We ran DFT-r2SCAN on SnSi5C4Ge2 [P3m1, no. 156] (+1% biaxial strain in the (10-10) plane) and found that its electronic DOS in a window of about ±0.4 eV centered on the Fermi energy is 0.132 states/eV per atom, its energy relative to the unstrained structure is 2.553 meV/atom and its average in-plane stress (tensile positive) is 3.007 GPa.

We ran DFT-PBEsol on Ti5Ge3 [P63/mcm, no. 193] (-3% biaxial strain in the (11-20) plane) (remark: doubtful: the average over energy may be far from the value at the Fermi level itself, and can even change the other way) and found that its electronic DOS in a window of about ±0.4 eV centered on the Fermi energy is 0.672 states/eV per atom.

When brunogeierite (GeFe2O4) (-1.2% biaxial strain in the (110) plane) is calculated with DFT-r2SCAN, the electronic DOS in a window of about ±0.4 eV centered on the Fermi energy is 0.340 states/eV per atom, the spin polarization P close to the Fermi level is -98.59 % and the max. atomic spin moment m_s is 3.639 Bohr magnetons. In the lab, unstrained GeFe2O4 (Fd-3m) shows an ordered moment of 4.05 μB (for Fe, 1.8 K, neutron powder diffraction).

When InCuAg2 [P3m1, no. 156] (at 4 GPa) is calculated with DFT-r2SCAN, the electronic DOS in a window of about ±0.4 eV centered on the Fermi energy is 0.282 states/eV per atom.

We ran DFT-r2SCAN on HfNbO4 [P21/m] and found that its electronic DOS in a window of about ±0.4 eV centered on the Fermi energy is 0.339 states/eV per atom.

When Nb3TaS4Se4 [P3m1, no. 156] (+3.6% biaxial strain in the (0001) plane) is calculated with GFN1-xTB (tight binding) (remark: doubtful: the average over energy may be far from the value at the Fermi level itself, and can even change the other way), the electronic DOS in a window of about ±0.4 eV centered on the Fermi energy is 0.970 states/eV per atom.

We ran DFT-PBE on Fe3CrCo2O8 [R-3m, no. 166] (-1.5% biaxial strain in the (0001) plane) and found that its electronic DOS in a window of about ±0.4 eV centered on the Fermi energy is 0.711 states/eV per atom, its spin polarization P close to the Fermi level is -4.06 %, its max. atomic spin moment m_s is 3.413 Bohr magnetons, its energy relative to the unstrained structure is 3.943 meV/atom and its average in-plane stress (tensile positive) is -3.845 GPa.

When Ni2CoFe5B8 [Pm, no. 6] (+2% uniaxial strain along [100]) is calculated with rSCAN, the electronic DOS in a window of about ±0.4 eV centered on the Fermi energy is 0.465 states/eV per atom, the spin polarization P close to the Fermi level is -19.24 % and the max. atomic spin moment m_s is 2.317 Bohr magnetons.

When Mg10GeBi [C2, no. 5] (+1.6% biaxial strain in the (001) plane) is calculated with DFT (LDA), the electronic DOS in a window of about ±0.4 eV centered on the Fermi energy is 0.419 states/eV per atom and the average in-plane stress (tensile positive) is 1.040 GPa.

When Ga16Ni7Ti6 [Fm-3m, no. 225] is calculated with DFT (LDA), the electronic DOS in a window of about ±0.4 eV centered on the Fermi energy is 0.433 states/eV per atom.

We ran DFT-PBEsol on Ir2RuTiO8 [Cmm2, no. 35] and found that its electronic DOS in a window of about ±0.4 eV centered on the Fermi energy is 0.487 states/eV per atom.

We ran r2SCAN+rVV10 on CoNiCuAl3 [Cmcm] (at 3 GPa) and found that its electronic DOS in a window of about ±0.4 eV centered on the Fermi energy is 0.460 states/eV per atom.

We ran DFT-PBEsol on CrTiCN [Cm] (+3.6% shear strain between [001] and [010]) and found that its electronic DOS in a window of about ±0.4 eV centered on the Fermi energy is 0.406 states/eV per atom, its max. atomic spin moment m_s is 1.712 Bohr magnetons, its energy relative to the unstrained structure is 7.053 meV/atom and its shearing stress is 6.993 GPa.

When Si3C2Ge [Cm] (at 9 GPa) is calculated with DFT-r2SCAN, the electronic DOS in a window of about ±0.4 eV centered on the Fermi energy is 0.162 states/eV per atom.

We ran DFT-PBEsol on Ti2RuHfO8 [C2/m, no. 12] (on the lattice of HfZrTi2O8) and found that its electronic DOS in a window of about ±0.4 eV centered on the Fermi energy is 0.299 states/eV per atom, its spin polarization P close to the Fermi level is -67.48 % and its max. atomic spin moment m_s is 1.376 Bohr magnetons.

We ran DFT-r2SCAN on TiNb2HfO8 [Pm, no. 6] (+1.2% uniaxial strain along [100]) and found that its electronic DOS in a window of about ±0.4 eV centered on the Fermi energy is 0.432 states/eV per atom, its energy relative to the unstrained structure is 0.629 meV/atom and its uniaxial tensile stress (negative in compression) is 1.705 GPa.